Simulation summary

- AgMnInTe3 (Cm), spins parallel: PBEsol magnetic moment 0.82 μ_B/atom
- Ge6SnS3Se4 (Cm): MACE-MPA-0 (machine-learned potential) frequency of the lowest Γ-point optical mode (negative values denote imaginary frequencies) 55.01 cm⁻¹
- Yb2O2S (#164): r²SCAN+rVV10 (remark: doubtful) m_e* 0.65 m_e
- InGa4As4Sb (Cm): r2SCAN formation enthalpy -0.38 eV atom⁻¹
- Hf2Ir2Co2InGa (#115), ordered, space group P-4m2, 67% unlike pairs: PBEsol lattice constant a 4.181 Å, lattice parameter c 6.891 Å, ρ_calc 14.39 g/cm³, mean NN distance 2.680 Å
- Cr2N (#60): OFR2 computed bandgap 0.00 eV [lab value: Cr2N (P-31m): band gap 0 eV (metallic, no gap)]
- Hf2TaB6 (#191): PET-MAD-S 1.6 (machine-learned potential) volume 9.6 A^3/atom
- C3Te8 (#2), under an applied pressure of 1 GPa: OFR2 computed bandgap 0.33 eV
- Nb7C2N5 (#71), ordered, space group Immm, 43% unlike pairs: MACE-MPA-0 (machine-learned potential) volume 11.1 A^3/atom
- Na4TeO5 (#79): r2SCAN volume 12.6 A^3/atom [lab value: Na4TeO5 (P-1): volume 11.88 Å³/atom (diffraction)]
- TiTaNiAl5 (#3): PET-OMat-S (machine-learned potential) B_0 125 GPa
- Sc2AlGaN4 (#6), under an applied pressure of 10 GPa: r2SCAN m_e* 0.65 m_e
- SrRuFeO6 (#163), biaxially strained by -3% in the (0001) plane: PBEsol+DMFT largest persistent d-electron local moment in the paramagnet 2.841 μ_B, largest instantaneous d-electron local moment 3.090 μ_B
- SnHgZn2Te2Se2 (#1): HSE06 computed bandgap 1.21 eV
- Pb2CdSnTe4 (P2/m): SevenNet-l3i5 (machine-learned potential) frequency of the lowest Γ-point optical mode (negative values denote imaginary frequencies) 26.40 cm⁻¹
- GaNbO4 (#12), +1.5% strain along [100], no Poisson relaxation: HSE06 computed bandgap 5.19 eV
- Zr2MnHg (#123), under an applied pressure of 7.5 GPa: vdW-DF3-opt2 density of states N(E) averaged over approximately E_F ± 0.2 eV 0.833 states/eV per atom, Fermi velocity averaged over the Fermi surface 3.273 10⁵ m/s
- W3Ir (#223): r2SCAN volume 15.6 A^3/atom
- Fe4PtPd (#216): MACE-MPA-0 (machine-learned potential) B_0 169 GPa
- Ni2CuAuS8 (#12): r²SCAN+rVV10 ρ_calc 5.056 g/cm³, mean NN distance 2.189 Å, lattice constant a 9.020 Å, b-axis lattice constant 6.905 Å, lattice parameter c 7.955 Å, ∠(a, c) of the conventional cell 122.8 degrees
- SrPd2Si2 (#129): PBEsol lattice constant a 4.254 Å, lattice parameter c 9.985 Å, ρ_calc 6.555 g/cm³, mean NN distance 2.618 Å
- Cs2Te5 (#12): HSE06 computed bandgap 1.24 eV
- Cr5B3 (I4/mcm), at 12 GPa: HSE06 volume 8.5 A^3/atom [lab value: Cr5B3 (I4/mcm) at ambient pressure: volume 9.18 Å³/atom (diffraction)]
- UMn4Al8 (#139): r²SCAN+SOC (remark: doubtful) magnetic moment 0.58 μ_B/atom